DFT results

## K2TaNbO6 (space group Cm), +2% uniaxial strain along [001], other dimensions held
PBEsol results
low-frequency dielectric constant: 80.0
measured: KTa0.50Nb0.50O3 (alloy): static permittivity 290 (at 12.5 GHz, 350 nm film on R-plane sapphire, resonant cavity)

## Au₂SiSe₃ (space group Cmc2₁, orthorhombic)
PBEsol results
remark: doubtful
low-frequency dielectric constant: 9.4

## rock-salt RbF
PBEsol results
low-frequency dielectric constant: 7.0
measured: static permittivity 6.48 (293 K)

## LiNbPtZn (space group F-43m)
PBEsol results
remark: doubtful
low-frequency dielectric constant: 37.1